Computed values

r²SCAN+rVV10 gives ordered MoTe$_{0.25}$S$_{0.25}$Se$_{1.5}$ in #8 a formation energy of -0.73 eV/atom.

B1WC gives BeCd$_2$Te$_3$ in #36 a computed band gap of 2.25 eV.

PBEsol gives MoSSe in #62 a computed band gap of 0.00 eV. Measurements on MoSSe (P3m1) find an optical gap of 1.78 eV (film, 1 layer, 0 K, photoluminescence of the neutral exciton).

HSE06+BSE predicts that K$_2$CdSnS$_4$ in #121 has a refractive index at 589 nm with excitons of 2.474.

WC gives Cs$_2$CoClF$_5$ in #107 (remark: doubtful: it includes the strain energy of another functional's geometry) a formation energy of -2.23 eV/atom.

HSE06 predicts that ordered Ca$_2$NCl$_{0.5}$I$_{0.5}$ in #187 has a computed band gap of 3.46 eV.

r²SCAN predicts that RbNaMgO$_2$ in #15 ((001) biaxial strain, ε = -1.5%) has a static dielectric constant of 10.0.

PBEsol predicts that Hf$_4$GeC$_2$S in #187 has a resistivity at 300 K of 32.2 μΩ cm.

HSE06 predicts that Al6NP4As in P3m1 has a volume of 19.1 Å³/atom.

PBEsol gives CaYSe$_2$ in #123 an elastic Debye temperature of 337.0 K.

PBEsol+U gives SrTeO$_4$ in #166 (remark: doubtful: the cell is unstable against strain in DFT) an elastic constant C11 of 157.0 GPa, an elastic constant C12 of 177.8 GPa, an elastic constant C13 of 88.13 GPa, an elastic constant C33 of 212.8 GPa and an elastic constant C44 of 97.56 GPa.

GLLB-SC gives CaMg$_2$Sb$_2$ in #164 a computed smallest direct gap of 2.447 eV.

MACE-MPA-0 (machine-learned potential) predicts that α-GeTe in #160 (+0.5% [1$\bar{1}$00] uniaxial strain) has an energy relative to the unstrained cell of 0.099 meV/atom and a uniaxial stress, positive in tension of 0.228 GPa.

r²SCAN+D3(BJ) gives BaCaCdSe$_3$ in #63 (fixed BaCaCdS$_3$ cell) a computed band gap of 2.24 eV.

r²SCAN gives ScPb2TaO6 in Amm2 a computed smallest direct gap of 3.355 eV.

LDA predicts that YHBrI in #186 (+2% [0001] uniaxial strain) has a lowest optical phonon at the zone centre (negative if imaginary) of 13.30 cm⁻¹.